| crystal | space group | system | experiment | functional | remark | result |
|---|---|---|---|---|---|---|
| TaNbFe4Pt2 | P4/mmm | 2/2 superlattice | - | PBEsol+DMFT | - | largest lasting moment of a d shell in the paramagnet 0.878 μB; largest instantaneous moment of a d shell 1.970 μB; mass enhancement of the quasiparticles 2.004 |
| BaLaLuO2 | Pmmn | 2/2 superlattice | - | BLYP | - | density of states within about 0.4 eV of the Fermi level 0.816 states/eV per atom |
| Y2CuAgO4 | P-3m1 | 2 + 2 superlattice | - | HSE06+BSE | - | refractive index at 589 nm with excitons 2.300 |
| YScN2 | P4/mmm | 3 + 3 superlattice | - | PET-OMat-S (machine-learned potential) | - | volume 13.2 Å³ per atom |
| Y6PdPtZn4 | Pmmm | 1/1 superlattice | - | r²SCAN | - | formation energy -0.66 eV per atom |
| Ta2Nb2FePt | Cmmm | 2 + 2 superlattice | - | GGA-PBEsol | - | elastic Debye temperature 291.0 K |
| BaCaHg2Ge2 | P-3m1 | 1 + 1 superlattice | - | r²SCAN | - | density of states within about 0.4 eV of the Fermi level 0.171 states/eV per atom |
| vanadium ditelluride (VTe2) | P-3m1 | - | - | r2SCAN+rVV10 | - | density of states within about 0.4 eV of the Fermi level 0.707 states/eV per atom; spin polarisation near the Fermi level 71.98 %; largest spin moment on one atom 1.641 μB; orbital moment of the most magnetic element -0.051 μB |
| BaPtRuGe2 | I-4m2 | - | - | r²SCAN | - | computed band gap 0.00 eV |
| AuSF | C2/m | - | - | r2SCAN+D3(BJ) | - | density 7.580 g/cm³; mean distance to the nearest neighbour 2.020 Å; lattice constant a 5.197 Å; lattice constant b 5.292 Å; lattice constant c 7.957 Å; β of the conventional cell 96.68 ° |
| HfVTe4 | P-3m1 | 2/2 superlattice | - | rVV10 | - | density 7.101 g/cm³; mean distance to the nearest neighbour 2.833 Å; lattice constant a 3.898 Å; lattice constant c 26.29 Å; mean distance from Hf to its 6 nearest neighbours 2.900 Å; mean distance from V to its 6 nearest neighbours 2.768 Å |
| ScGaN2 | Pmc21 | - | - | r²SCAN | - | mean electron effective mass 0.31 electron masses |
| ZnGaPO | Pmc21 | - | - | MACE-MPA-0 (machine-learned potential) | - | bulk modulus 96 GPa |
| B2 PtAl | Pm-3m | - | PtAl (cubic chiral B20 (FeSi type), P213): band gap 0 eV (metallic, no gap) | HSE | - | computed band gap 0.00 eV |
| La2TeSO2 | Aem2 | 2/2 superlattice | - | SevenNet-l3i5 (machine-learned potential) | - | shear modulus (Hill average) 28.31 GPa; Young's modulus (Hill average) 74.66 GPa; highest zone-centre vibration of the computed cell 450.4 cm⁻¹; Poisson's ratio (Hill average) 0.319; longitudinal speed of sound in a polycrystal 4.243 km/s; transverse speed of sound in a polycrystal 2.188 km/s |
| Mo2FeCoIr4 | Pmmm | 1/1 superlattice | - | rVV10 | - | density of states within about 0.4 eV of the Fermi level 0.884 states/eV per atom |
| GeGaBiSe | P3m1 | - | - | MACE-MPA-0+D3(BJ) (machine-learned potential) | - | formation energy -0.14 eV per atom |
| Li2TiCrSe4 | P2/m | - | - | MACE-MPA-0 (machine-learned potential) | - | bulk modulus 48 GPa |
| Cr2Rh | Fd-3m | - | - | r²SCAN | - | formation energy 0.15 eV per atom |
| TaFe4Zn | F-43m | - | - | LDA | - | bulk modulus 240 GPa |
| HfZrNi4Si4 | Cmme | 2/2 superlattice | - | MACE-MPA-0 (machine-learned potential) | - | bulk modulus 160 GPa |
| TiNbMoCu | Pmmm | 2/2 superlattice | - | PET-OMat-S (machine-learned potential) | - | volume 15.7 Å³ per atom |
| Ta2Pd5Ir5 | P2/m | 1 + 1 superlattice | - | r²SCAN | - | volume 14.9 Å³ per atom |
| Zn2C | Fm-3m | - | - | r²SCAN | - | formation energy 0.60 eV per atom |
| NbNi3 | P63/mmc | - | - | HSE | - | density of states within about 0.4 eV of the Fermi level 0.341 states/eV per atom |
| A15 Mo3Pt | Pm-3n | - | - | HSE | doubtful: it includes the strain energy of another functional's geometry | formation energy -0.06 eV per atom |
| NiPtAu2Ag4 | Pc | 2 + 2 superlattice | - | GGA-PBEsol | - | net magnetic moment 0.05 μB per atom |
| La2Lu2Si2O | I4/mmm | - | - | r²SCAN | - | density of states within about 0.4 eV of the Fermi level 0.698 states/eV per atom |
| AgNiIn2 | P-6m2 | - | - | HSE12 | - | density of states within about 0.4 eV of the Fermi level 0.353 states/eV per atom |
| Pd2Pt2NiCu3 | P4mm | 1 + 1 superlattice | - | GGA-PBEsol | - | net magnetic moment 0.18 μB per atom |
| Sr2Ag2Pd2ZnGe3 | P2 | 2/2 superlattice | - | GGA-PBEsol | - | volume 20.1 Å³ per atom |
| GaAlSeS | P3m1 | - | - | HSE06+D3 | - | lattice constant a 3.668 Å; lattice constant c 8.112 Å; density 3.649 g/cm³; mean distance to the nearest neighbour 2.384 Å; mean distance from Al to its 4 nearest neighbours 2.370 Å |